Simulation summary

At the r2SCAN level, Zn$_{5}$Se$_{4}$S (space group No. 160) shows a κ$_{L}$ along a at room temperature (BTE, r2SCAN) of 15.72 W/mK, a κ$_{L}$ along b at room temperature (r2SCAN, phonon BTE) of 15.72 W/mK, a lattice thermal conductivity along the c axis at room temperature (BTE, r2SCAN) of 13.30 W/mK, a cutoff MFP giving half of the total lattice thermal conductivity at room temperature by the BTE with the r2SCAN meta-GGA of 213.0 nm, a r2SCAN-BTE orientationally averaged lattice thermal conductivity at room temperature in the isotopically pure limit of 15.53 W/mK and a r2SCAN BTE 4ph share of heat-carrying phonon scattering at room temperature of 13.7 %. In experiments on ZnGeP2 (I-42d), the thermal conductivity is 35 W/(m K) (single crystal, in the basal plane) and the thermal conductivity is 36 W/(m K) (along c, 300 K). According to r2SCAN, chalcopyrite ZnGeP2 (space group I-42d) has a κ$_{L}$ along a at room temperature (BTE, r2SCAN) of 41.52 W/mK, a κ$_{L}$ along b at room temperature (r2SCAN, phonon BTE) of 41.52 W/mK, a lattice thermal conductivity along the c axis at room temperature (BTE, r2SCAN) of 41.68 W/mK, a cutoff MFP giving half of the total lattice thermal conductivity at room temperature by the BTE with the r2SCAN meta-GGA of 508.6 nm, a r2SCAN-BTE orientationally averaged lattice thermal conductivity at room temperature in the isotopically pure limit of 45.19 W/mK and a r2SCAN BTE 4ph share of heat-carrying phonon scattering at room temperature of 8.5 %. At the r2SCAN level, Ca$_{4}$ZrO$_{6}$ (space group No. 167) shows a κ$_{L}$ along a at room temperature (BTE, r2SCAN) of 1.65 W/mK, a κ$_{L}$ along b at room temperature (r2SCAN, phonon BTE) of 1.65 W/mK, a lattice thermal conductivity along the c axis at room temperature (BTE, r2SCAN) of 2.97 W/mK, a cutoff MFP giving half of the total lattice thermal conductivity at room temperature by the BTE with the r2SCAN meta-GGA of 3.9 nm, a r2SCAN-BTE orientationally averaged lattice thermal conductivity at room temperature in the isotopically pure limit of 2.09 W/mK and a r2SCAN BTE 4ph share of heat-carrying phonon scattering at room temperature of 17.2 %. According to r²SCAN+rVV10, chalcopyrite LiGaSe$_{2}$ has a κ$_{L}$ along a at room temperature (BTE, r2SCAN) of 8.93 W/mK, a κ$_{L}$ along b at room temperature (r2SCAN, phonon BTE) of 8.93 W/mK, a lattice thermal conductivity along the c axis at room temperature (BTE, r2SCAN) of 13.15 W/mK, a cutoff MFP giving half of the total lattice thermal conductivity at room temperature by the BTE with the r2SCAN meta-GGA of 135.8 nm, a r2SCAN-BTE orientationally averaged lattice thermal conductivity at room temperature in the isotopically pure limit of 10.75 W/mK and a r2SCAN BTE 4ph share of heat-carrying phonon scattering at room temperature of 14.4 %. According to r2SCAN, Na$_{2}$MgSiO$_{4}$ (space group No. 7) has a κ$_{L}$ along a at room temperature (BTE, r2SCAN) of 5.76 W/mK, a κ$_{L}$ along b at room temperature (r2SCAN, phonon BTE) of 5.01 W/mK, a lattice thermal conductivity along the c axis at room temperature (BTE, r2SCAN) of 6.70 W/mK, a cutoff MFP giving half of the total lattice thermal conductivity at room temperature by the BTE with the r2SCAN meta-GGA of 48.7 nm, a r2SCAN-BTE orientationally averaged lattice thermal conductivity at room temperature in the isotopically pure limit of 6.07 W/mK and a r2SCAN BTE 4ph share of heat-carrying phonon scattering at room temperature of 9.3 %. According to r²SCAN+rVV10, Sn$_{2}$Te$_{3}$ (space group No. 166) (remark: without scattering by electrons; metallic, and in good metals electrons carry most of the heat; the lattice part leaves out scattering by electrons, so may be too high) has a κ$_{L}$ along a at room temperature (BTE, r2SCAN) of 2.29 W/mK, a κ$_{L}$ along b at room temperature (r2SCAN, phonon BTE) of 2.29 W/mK, a lattice thermal conductivity along the c axis at room temperature (BTE, r2SCAN) of 0.78 W/mK, a r2SCAN-BTE orientationally averaged lattice thermal conductivity at room temperature in the isotopically pure limit of 1.81 W/mK and a lattice thermal conductivity along the most conductive direction at room temperature (BTE, r2SCAN) of 2.29 W/mK. At the r2SCAN level, SrCuAs (space group P63/mmc) shows a κ$_{L}$ along a at room temperature (BTE, r2SCAN) of 6.06 W/mK, a κ$_{L}$ along b at room temperature (r2SCAN, phonon BTE) of 6.06 W/mK, a lattice thermal conductivity along the c axis at room temperature (BTE, r2SCAN) of 4.20 W/mK, a cutoff MFP giving half of the total lattice thermal conductivity at room temperature by the BTE with the r2SCAN meta-GGA of 24.5 nm, a r2SCAN-BTE orientationally averaged lattice thermal conductivity at room temperature in the isotopically pure limit of 5.49 W/mK and a r2SCAN BTE 4ph share of heat-carrying phonon scattering at room temperature of 7.2 %. According to r2SCAN, Sc2In4O9 (space group P-3c1) has a κ$_{L}$ along a at room temperature (BTE, r2SCAN) of 10.42 W/mK, a κ$_{L}$ along b at room temperature (r2SCAN, phonon BTE) of 10.42 W/mK, a lattice thermal conductivity along the c axis at room temperature (BTE, r2SCAN) of 10.45 W/mK, a cutoff MFP giving half of the total lattice thermal conductivity at room temperature by the BTE with the r2SCAN meta-GGA of 118.0 nm, a r2SCAN-BTE orientationally averaged lattice thermal conductivity at room temperature in the isotopically pure limit of 10.50 W/mK and a r2SCAN BTE 4ph share of heat-carrying phonon scattering at room temperature of 4.1 %. According to r2SCAN, half-Heusler ThRhSb has a κ$_{L}$ along a at room temperature (BTE, r2SCAN) of 3.80 W/mK, a κ$_{L}$ along b at room temperature (r2SCAN, phonon BTE) of 3.80 W/mK, a lattice thermal conductivity along the c axis at room temperature (BTE, r2SCAN) of 3.80 W/mK, a cutoff MFP giving half of the total lattice thermal conductivity at room temperature by the BTE with the r2SCAN meta-GGA of 17.8 nm, a r2SCAN-BTE orientationally averaged lattice thermal conductivity at room temperature in the isotopically pure limit of 3.80 W/mK and a r2SCAN BTE 4ph share of heat-carrying phonon scattering at room temperature of 13.5 %. At the r2SCAN level, Ca$_{2}$GaGeN (space group No. 11) shows a κ$_{L}$ along a at room temperature (BTE, r2SCAN) of 3.96 W/mK, a κ$_{L}$ along b at room temperature (r2SCAN, phonon BTE) of 4.53 W/mK, a lattice thermal conductivity along the c axis at room temperature (BTE, r2SCAN) of 2.18 W/mK, a cutoff MFP giving half of the total lattice thermal conductivity at room temperature by the BTE with the r2SCAN meta-GGA of 42.3 nm, a r2SCAN-BTE orientationally averaged lattice thermal conductivity at room temperature in the isotopically pure limit of 3.67 W/mK and a r2SCAN BTE 4ph share of heat-carrying phonon scattering at room temperature of 5.0 %. According to r2SCAN, KPb (space group No. 142) has a κ$_{L}$ along a at room temperature (BTE, r2SCAN) of 0.34 W/mK, a κ$_{L}$ along b at room temperature (r2SCAN, phonon BTE) of 0.34 W/mK, a lattice thermal conductivity along the c axis at room temperature (BTE, r2SCAN) of 0.33 W/mK, a cutoff MFP giving half of the total lattice thermal conductivity at room temperature by the BTE with the r2SCAN meta-GGA of 25.2 nm, a r2SCAN-BTE orientationally averaged lattice thermal conductivity at room temperature in the isotopically pure limit of 0.34 W/mK and a r2SCAN BTE 4ph share of heat-carrying phonon scattering at room temperature of 11.8 %. At the r²SCAN+rVV10 level, MgZnTeS (space group No. 156) shows a κ$_{L}$ along a at room temperature (BTE, r2SCAN) of 17.62 W/mK, a κ$_{L}$ along b at room temperature (r2SCAN, phonon BTE) of 17.62 W/mK, a lattice thermal conductivity along the c axis at room temperature (BTE, r2SCAN) of 10.01 W/mK, a cutoff MFP giving half of the total lattice thermal conductivity at room temperature by the BTE with the r2SCAN meta-GGA of 99.2 nm, a r2SCAN-BTE orientationally averaged lattice thermal conductivity at room temperature in the isotopically pure limit of 15.85 W/mK and a r2SCAN BTE 4ph share of heat-carrying phonon scattering at room temperature of 16.7 %. According to r2SCAN, chalcopyrite MgSiAs$_{2}$ (space group No. 122) has a κ$_{L}$ along a at room temperature (BTE, r2SCAN) of 20.92 W/mK, a κ$_{L}$ along b at room temperature (r2SCAN, phonon BTE) of 20.92 W/mK, a lattice thermal conductivity along the c axis at room temperature (BTE, r2SCAN) of 21.35 W/mK, a cutoff MFP giving half of the total lattice thermal conductivity at room temperature by the BTE with the r2SCAN meta-GGA of 232.0 nm, a r2SCAN-BTE orientationally averaged lattice thermal conductivity at room temperature in the isotopically pure limit of 21.30 W/mK and a r2SCAN BTE 4ph share of heat-carrying phonon scattering at room temperature of 10.8 %. According to r2SCAN, Zn2Si2SbAs3 (space group C2) has a κ$_{L}$ along a at room temperature (BTE, r2SCAN) of 16.42 W/mK, a κ$_{L}$ along b at room temperature (r2SCAN, phonon BTE) of 15.81 W/mK, a lattice thermal conductivity along the c axis at room temperature (BTE, r2SCAN) of 17.38 W/mK, a cutoff MFP giving half of the total lattice thermal conductivity at room temperature by the BTE with the r2SCAN meta-GGA of 229.7 nm, a r2SCAN-BTE orientationally averaged lattice thermal conductivity at room temperature in the isotopically pure limit of 17.08 W/mK and a r2SCAN BTE 4ph share of heat-carrying phonon scattering at room temperature of 9.6 %. At the r²SCAN+rVV10 level, Cs2Ag2ZrSe4 (space group C222) shows a κ$_{L}$ along a at room temperature (BTE, r2SCAN) of 0.73 W/mK, a κ$_{L}$ along b at room temperature (r2SCAN, phonon BTE) of 0.54 W/mK, a lattice thermal conductivity along the c axis at room temperature (BTE, r2SCAN) of 0.81 W/mK, a cutoff MFP giving half of the total lattice thermal conductivity at room temperature by the BTE with the r2SCAN meta-GGA of 14.3 nm, a r2SCAN-BTE orientationally averaged lattice thermal conductivity at room temperature in the isotopically pure limit of 0.70 W/mK and a r2SCAN BTE 4ph share of heat-carrying phonon scattering at room temperature of 16.6 %. According to r2SCAN, NaPr$_{3}$Ge$_{4}$O$_{13}$ (space group No. 2) has a κ$_{L}$ along a at room temperature (BTE, r2SCAN) of 2.07 W/mK, a κ$_{L}$ along b at room temperature (r2SCAN, phonon BTE) of 1.57 W/mK, a lattice thermal conductivity along the c axis at room temperature (BTE, r2SCAN) of 1.51 W/mK, a cutoff MFP giving half of the total lattice thermal conductivity at room temperature by the BTE with the r2SCAN meta-GGA of 14.1 nm, a r2SCAN-BTE orientationally averaged lattice thermal conductivity at room temperature in the isotopically pure limit of 1.71 W/mK and a r2SCAN BTE 4ph share of heat-carrying phonon scattering at room temperature of 13.0 %. According to r2SCAN, Na5BiO5 (space group C2/m) has a κ$_{L}$ along a at room temperature (BTE, r2SCAN) of 4.79 W/mK, a κ$_{L}$ along b at room temperature (r2SCAN, phonon BTE) of 6.86 W/mK, a lattice thermal conductivity along the c axis at room temperature (BTE, r2SCAN) of 3.94 W/mK, a cutoff MFP giving half of the total lattice thermal conductivity at room temperature by the BTE with the r2SCAN meta-GGA of 30.2 nm, a r2SCAN-BTE orientationally averaged lattice thermal conductivity at room temperature in the isotopically pure limit of 5.14 W/mK and a r2SCAN BTE 4ph share of heat-carrying phonon scattering at room temperature of 9.0 %. According to r2SCAN, huntite-type HoAl$_{3}$(BO$_{3}$)$_{4}$ has a κ$_{L}$ along a at room temperature (BTE, r2SCAN) of 9.72 W/mK, a κ$_{L}$ along b at room temperature (r2SCAN, phonon BTE) of 9.72 W/mK, a lattice thermal conductivity along the c axis at room temperature (BTE, r2SCAN) of 10.19 W/mK, a cutoff MFP giving half of the total lattice thermal conductivity at room temperature by the BTE with the r2SCAN meta-GGA of 20.7 nm, a r2SCAN-BTE orientationally averaged lattice thermal conductivity at room temperature in the isotopically pure limit of 9.93 W/mK and a r2SCAN BTE 4ph share of heat-carrying phonon scattering at room temperature of 6.0 %. In experiments on CaZrO3 (Pnma), the thermal conductivity is 4.6 W/(m K) (commercial dielectric ceramic grade). According to r2SCAN, orthorhombic CaZrO$_{3}$ has a κ$_{L}$ along a at room temperature (BTE, r2SCAN) of 3.96 W/mK, a κ$_{L}$ along b at room temperature (r2SCAN, phonon BTE) of 4.65 W/mK, a lattice thermal conductivity along the c axis at room temperature (BTE, r2SCAN) of 4.43 W/mK, a cutoff MFP giving half of the total lattice thermal conductivity at room temperature by the BTE with the r2SCAN meta-GGA of 24.0 nm, a r2SCAN-BTE orientationally averaged lattice thermal conductivity at room temperature in the isotopically pure limit of 4.38 W/mK and a r2SCAN BTE 4ph share of heat-carrying phonon scattering at room temperature of 14.7 %. At the r2SCAN level, YAl$_{3}$N$_{4}$ (space group No. 8) shows a κ$_{L}$ along a at room temperature (BTE, r2SCAN) of 22.96 W/mK, a κ$_{L}$ along b at room temperature (r2SCAN, phonon BTE) of 43.20 W/mK, a lattice thermal conductivity along the c axis at room temperature (BTE, r2SCAN) of 20.48 W/mK, a cutoff MFP giving half of the total lattice thermal conductivity at room temperature by the BTE with the r2SCAN meta-GGA of 58.4 nm, a r2SCAN-BTE orientationally averaged lattice thermal conductivity at room temperature in the isotopically pure limit of 28.45 W/mK and a r2SCAN BTE 4ph share of heat-carrying phonon scattering at room temperature of 2.0 %. According to r2SCAN, ZrOSe (space group No. 198) has a κ$_{L}$ along a at room temperature (BTE, r2SCAN) of 8.09 W/mK, a κ$_{L}$ along b at room temperature (r2SCAN, phonon BTE) of 8.09 W/mK, a lattice thermal conductivity along the c axis at room temperature (BTE, r2SCAN) of 8.09 W/mK, a cutoff MFP giving half of the total lattice thermal conductivity at room temperature by the BTE with the r2SCAN meta-GGA of 49.2 nm, a r2SCAN-BTE orientationally averaged lattice thermal conductivity at room temperature in the isotopically pure limit of 8.38 W/mK and a r2SCAN BTE 4ph share of heat-carrying phonon scattering at room temperature of 3.0 %. At the r2SCAN level, Ra$_{8}$In$_{8}$O$_{19}$ (space group No. 8) shows a κ$_{L}$ along a at room temperature (BTE, r2SCAN) of 1.55 W/mK, a κ$_{L}$ along b at room temperature (r2SCAN, phonon BTE) of 1.19 W/mK, a lattice thermal conductivity along the c axis at room temperature (BTE, r2SCAN) of 1.76 W/mK, a cutoff MFP giving half of the total lattice thermal conductivity at room temperature by the BTE with the r2SCAN meta-GGA of 29.6 nm, a r2SCAN-BTE orientationally averaged lattice thermal conductivity at room temperature in the isotopically pure limit of 1.50 W/mK and a r2SCAN BTE 4ph share of heat-carrying phonon scattering at room temperature of 10.4 %. At the r²SCAN+rVV10 level, HgZnSe$_{2}$ (space group No. 115) shows a κ$_{L}$ along a at room temperature (BTE, r2SCAN) of 1.75 W/mK, a κ$_{L}$ along b at room temperature (r2SCAN, phonon BTE) of 1.75 W/mK, a lattice thermal conductivity along the c axis at room temperature (BTE, r2SCAN) of 0.93 W/mK, a cutoff MFP giving half of the total lattice thermal conductivity at room temperature by the BTE with the r2SCAN meta-GGA of 8.9 nm, a r2SCAN-BTE orientationally averaged lattice thermal conductivity at room temperature in the isotopically pure limit of 1.49 W/mK and a r2SCAN BTE 4ph share of heat-carrying phonon scattering at room temperature of 34.0 %. At the r²SCAN+rVV10 level, HfSe2 (space group P-3m1) shows a κ$_{L}$ along a at room temperature (BTE, r2SCAN) of 11.35 W/mK, a κ$_{L}$ along b at room temperature (r2SCAN, phonon BTE) of 11.35 W/mK, a lattice thermal conductivity along the c axis at room temperature (BTE, r2SCAN) of 2.16 W/mK, a cutoff MFP giving half of the total lattice thermal conductivity at room temperature by the BTE with the r2SCAN meta-GGA of 69.0 nm, a r2SCAN-BTE orientationally averaged lattice thermal conductivity at room temperature in the isotopically pure limit of 8.37 W/mK and a r2SCAN BTE 4ph share of heat-carrying phonon scattering at room temperature of 6.6 %. According to r2SCAN, Cu2MgSnS4 (space group P-42m) has a κ$_{L}$ along a at room temperature (BTE, r2SCAN) of 6.21 W/mK, a κ$_{L}$ along b at room temperature (r2SCAN, phonon BTE) of 6.21 W/mK, a lattice thermal conductivity along the c axis at room temperature (BTE, r2SCAN) of 5.71 W/mK, a cutoff MFP giving half of the total lattice thermal conductivity at room temperature by the BTE with the r2SCAN meta-GGA of 125.1 nm, a r2SCAN-BTE orientationally averaged lattice thermal conductivity at room temperature in the isotopically pure limit of 6.10 W/mK and a r2SCAN BTE 4ph share of heat-carrying phonon scattering at room temperature of 16.6 %. At the r2SCAN level, Cu$_{3}$Se$_{2}$S (space group No. 63) (remark: without scattering by electrons; metallic, and in good metals electrons carry most of the heat; the lattice part leaves out scattering by electrons, so may be too high) shows a κ$_{L}$ along a at room temperature (BTE, r2SCAN) of 3.06 W/mK, a κ$_{L}$ along b at room temperature (r2SCAN, phonon BTE) of 2.73 W/mK, a lattice thermal conductivity along the c axis at room temperature (BTE, r2SCAN) of 1.07 W/mK, a r2SCAN-BTE orientationally averaged lattice thermal conductivity at room temperature in the isotopically pure limit of 2.30 W/mK and a lattice thermal conductivity along the most conductive direction at room temperature (BTE, r2SCAN) of 3.06 W/mK. At the r²SCAN+rVV10 level, Pt$_{2}$InSe$_{3}$ (space group No. 164) (remark: without scattering by electrons; metallic, and in good metals electrons carry most of the heat; the lattice part leaves out scattering by electrons, so may be too high) shows a κ$_{L}$ along a at room temperature (BTE, r2SCAN) of 3.43 W/mK, a κ$_{L}$ along b at room temperature (r2SCAN, phonon BTE) of 3.43 W/mK, a lattice thermal conductivity along the c axis at room temperature (BTE, r2SCAN) of 1.47 W/mK, a r2SCAN-BTE orientationally averaged lattice thermal conductivity at room temperature in the isotopically pure limit of 2.82 W/mK and a lattice thermal conductivity along the most conductive direction at room temperature (BTE, r2SCAN) of 3.43 W/mK. At the r²SCAN+rVV10 level, GeS$_{2}$ (space group No. 72) shows a κ$_{L}$ along a at room temperature (BTE, r2SCAN) of 0.85 W/mK, a κ$_{L}$ along b at room temperature (r2SCAN, phonon BTE) of 1.06 W/mK, a lattice thermal conductivity along the c axis at room temperature (BTE, r2SCAN) of 18.79 W/mK, a cutoff MFP giving half of the total lattice thermal conductivity at room temperature by the BTE with the r2SCAN meta-GGA of 23.6 nm, a r2SCAN-BTE orientationally averaged lattice thermal conductivity at room temperature in the isotopically pure limit of 7.20 W/mK and a r2SCAN BTE 4ph share of heat-carrying phonon scattering at room temperature of 21.6 %. According to r²SCAN+rVV10, MgCdSe$_{2}$ (space group No. 31) has a κ$_{L}$ along a at room temperature (BTE, r2SCAN) of 5.69 W/mK, a κ$_{L}$ along b at room temperature (r2SCAN, phonon BTE) of 4.16 W/mK, a lattice thermal conductivity along the c axis at room temperature (BTE, r2SCAN) of 4.96 W/mK, a cutoff MFP giving half of the total lattice thermal conductivity at room temperature by the BTE with the r2SCAN meta-GGA of 93.1 nm, a r2SCAN-BTE orientationally averaged lattice thermal conductivity at room temperature in the isotopically pure limit of 5.06 W/mK and a r2SCAN BTE 4ph share of heat-carrying phonon scattering at room temperature of 20.0 %. At the r2SCAN level, BiMgO$_{3}$ (space group No. 146) shows a κ$_{L}$ along a at room temperature (BTE, r2SCAN) of 3.49 W/mK, a κ$_{L}$ along b at room temperature (r2SCAN, phonon BTE) of 3.49 W/mK, a lattice thermal conductivity along the c axis at room temperature (BTE, r2SCAN) of 3.61 W/mK, a cutoff MFP giving half of the total lattice thermal conductivity at room temperature by the BTE with the r2SCAN meta-GGA of 56.0 nm, a r2SCAN-BTE orientationally averaged lattice thermal conductivity at room temperature in the isotopically pure limit of 3.54 W/mK and a r2SCAN BTE 4ph share of heat-carrying phonon scattering at room temperature of 6.0 %. At the r²SCAN+rVV10 level, HfGeTe$_{3}$ (space group No. 62) shows a κ$_{L}$ along a at room temperature (BTE, r2SCAN) of 0.50 W/mK, a κ$_{L}$ along b at room temperature (r2SCAN, phonon BTE) of 3.58 W/mK, a lattice thermal conductivity along the c axis at room temperature (BTE, r2SCAN) of 0.43 W/mK, a cutoff MFP giving half of the total lattice thermal conductivity at room temperature by the BTE with the r2SCAN meta-GGA of 15.4 nm, a r2SCAN-BTE orientationally averaged lattice thermal conductivity at room temperature in the isotopically pure limit of 1.52 W/mK and a r2SCAN BTE 4ph share of heat-carrying phonon scattering at room temperature of 9.1 %. At the r2SCAN level, Ba5Al6O14 (space group Cmc21) shows a κ$_{L}$ along a at room temperature (BTE, r2SCAN) of 2.93 W/mK, a κ$_{L}$ along b at room temperature (r2SCAN, phonon BTE) of 3.49 W/mK, a lattice thermal conductivity along the c axis at room temperature (BTE, r2SCAN) of 2.54 W/mK, a cutoff MFP giving half of the total lattice thermal conductivity at room temperature by the BTE with the r2SCAN meta-GGA of 50.8 nm, a r2SCAN-BTE orientationally averaged lattice thermal conductivity at room temperature in the isotopically pure limit of 2.99 W/mK and a r2SCAN BTE 4ph share of heat-carrying phonon scattering at room temperature of 5.2 %.